r2SCAN run on wurtzite beryllium telluride finished: volume per atom = 22.7 Å3/atom
HSE06 run on CaAl₂Se₄ (Cccm) finished: computed bandgap energy = 3.90 eV
r2SCAN run on coesite (silica) (C2/c), ε_biax = +2.4% in the (100) plane finished: volume per atom = 11.9 Å3/atom; vs experiment: unstrained SiO2 (C2/c): volume = 11.39 Å³/atom (diffraction)
PET-OMAD-S (machine-learned potential) run on ordered ZrSe₀.₅S₀.₅ (Imma) finished: G_H = 45.72 GPa, Hill-averaged Young's modulus = 119.1 GPa, maximum phonon frequency at Γ (simulation cell) = 291.2 cm-1, mixing enthalpy with respect to P4/nmm ZrS and P4/nmm ZrSe = 24.42 meV atom⁻¹, Poisson's ratio (Voigt–Reuss–Hill average) = 0.302, longitudinal acoustic velocity (polycrystalline average) = 4.943 km/s
LDA run on Sr₄ZnIn (P4/mmm) finished: wavenumber of the lowest-lying optical phonon at the Brillouin zone centre (negative if imaginary) = 43.64 cm-1
LDA+U+SOC run on GdScO₂ (R3̄m), under 8 GPa pressure finished: max. atomic spin moment m_s = 6.810 μB, highest atom-resolved orbital moment m_L in absolute value = 0.014 μB
r2SCAN run on GaBAsSb (Pmm2) finished: DOS within ~0.2 eV of E_F = 0.028 states/eV per atom
PET-OMat-S (machine-learned potential) run on MgHg2STe2 (P3m1) finished: volume per atom = 32.1 Å3/atom